SrGa2B2O7 (Cmcm): calculated and measured properties

Volume
- measured: 11.67 Å³/atom (diffraction)
- calculated, r²SCAN: 11.65 Å³/atom
- calculated, r2SCANh: 11.57 Å³/atom
- calculated, HSE06: 11.76 Å³/atom
- calculated, r2SCAN+rVV10: 11.48 Å³/atom